trigonal Bi₂SbTe₃ in P-3m1 by rev-vdW-DF2 → density 7.48 g/cm³, energy above competing phases 4 meV/atom, states at Fermi level 0.02 per eV per atom
orthorhombic RbNdZnSe₃ in Cmcm by r2SCAN meta-GGA (remark: no self-trapped carrier was found) → hole self-trapping energy 0.00 eV
orthorhombic Zr₃InN in Cmcm by r2SCAN meta-GGA → energy of the cheapest swap of two unlike atoms 3.26 eV
MgGa2Te4 in I-4, (100) surface by the study of adsorption in HSE06+D4 (starting from r2SCAN+rVV10's structures) → adsorption energy of CO by HSE06+D4 -0.62 eV
orthorhombic La₅NiAu₂ in Pbam by r2SCAN+rVV10 → elongation of the equilibrium shape 1.06, flatness of the equilibrium shape 1.075, share of the equilibrium shape on its main form of face 23 %, mean surface energy of the equilibrium shape 0.97 J/m², formation energy of a 5 nm particle -0.282 eV per atom, sphericity of the equilibrium shape 0.95
orthorhombic Ta₄Nb₇O₂₄(PO₄)F₄ in Cmm2 by HSE06 hybrid DFT → net magnetic moment 0.00 μB per atom
monoclinic MgAlSiN₃ in Cc by DD-r2SCANH → excess of the least direct gap over the band gap by DD-r2SCANH 0.03 eV
Pb8Zr5Ti3O24 in I4mm, no spin by r2SCANh → volume 13.8 Å³ per atom
orthorhombic MgZn₂S₃ in Cmc2₁, point defect Kᵢ by the study of a defect (r2SCAN, against HSE06's band edges, with one trapped carrier's self-interaction removed) → defect's formation energy in mid-gap, under the growth that favours it 2.41 eV, interstitial's formation energy in mid-gap, from its element 1.17 eV
La5C2Br9 in P-1 by r2SCAN meta-GGA → formation energy -1.93 eV per atom
hexagonal Zr₂Fe₃Al in P6₃/mmc by r2SCAN+rVV10 → shear modulus 83 GPa, Young's modulus 207 GPa
Mg4Te3Se in Pmn21 by r2SCAN+rVV10 → volume 31.4 Å³ per atom
Sr2CaIrO6 in P21/c by r2SCAN meta-GGA → formation energy -2.38 eV per atom
triclinic Pb₅Zr₅O₁₄ in P1, (012)-oriented surface by r2SCAN+U+rVV10 (remark: perhaps lowered by a distortion) → surface energy 1.02 J/m²
orthorhombic La₄Pd₃Cu in Pmm2 by DFT-LDA → bulk modulus 73 GPa
rhombohedral Gd₁₆Bi₁₅PO₄₈ in R3 by HSE06 hybrid DFT → calculated band gap 3.60 eV
orthorhombic calcium metagermanate perovskite by DD-RSH-CAM → calculated band gap by DD-RSH-CAM 5.32 eV
omega-phase zirconium, (20-21)-oriented surface by r2SCAN meta-GGA → surface energy 1.84 J/m² [lab value: Zr (α (hcp), P63/mmc): mean surface energy = 1.9 J/m²]
monoclinic SrMg₃Ga in P2₁/m by r2SCAN meta-GGA → shear modulus 24 GPa, Young's modulus 58 GPa
tetragonal Y₂Mg₂Os in I4/mmm by r2SCAN+rVV10 → shear modulus 34 GPa, Young's modulus 86 GPa
monoclinic AlTaO₄ (aluminium tantalate) in C2/m by r2SCAN meta-GGA → density 6.41 g/cm³, energy above competing phases 10 meV/atom, cohesive energy 7.00 eV/atom [lab value: AlTaO4 (alumotantite, Pbcn): density = 7.47 g/cm³]
rhombohedral yttrium oxyfluoride by r2SCAN meta-GGA → formation energy -4.21 eV per atom [lab value: formation enthalpy = -1235 kJ/mol, or -4.266 eV/atom (powder, 298 K, oxide melt drop solution calorimetry)]
tetragonal Mg₂FeIr₅B₂ in P4/mbm by r2SCAN meta-GGA → formation energy -0.49 eV per atom
monoclinic BeSiAsP in Cc by r2SCAN meta-GGA → density 3.34 g/cm³, energy above competing phases 4 meV/atom, cohesive energy 4.05 eV/atom
orthorhombic BaCeO₃ (barium cerate) in Pnma by r2SCAN meta-GGA → volume 17.1 Å³ per atom [lab value: volume = 17.02 Å³/atom (298 K, diffraction)]
orthorhombic W₂O₃(PO₄)₂ in Pnma by r2SCAN meta-GGA → elongation of the equilibrium shape 1.28, flatness of the equilibrium shape 1.138, share of the equilibrium shape on its main form of face 38 %, mean surface energy of the equilibrium shape 0.83 J/m², formation energy of a 5 nm particle -2.215 eV per atom, sphericity of the equilibrium shape 0.84
orthorhombic SrTm₂S₄ in Pnma by r2SCAN meta-GGA → formation energy -2.47 eV per atom
ThGe3 in Pm-3m by r2SCAN meta-GGA → formation energy -0.40 eV per atom
tetragonal AgCd₂GaSe₄ in I-42m by r2SCAN+rVV10 → formation energy -0.62 eV per atom
hexagonal InTi₃N₂ in P6₃/mmc, (10-10)-oriented surface by r2SCAN meta-GGA → adsorption energy of O by r2SCAN -1.991 eV
orthorhombic Re₃Fe₁₃ in Amm2, (211)-oriented surface by r2SCAN meta-GGA → surface energy 2.88 J/m²
monoclinic HfSi₂O₆ in C2/c by HSE06 hybrid DFT → calculated least direct gap 7.52 eV, calculated band gap with spin-orbit coupling 7.43 eV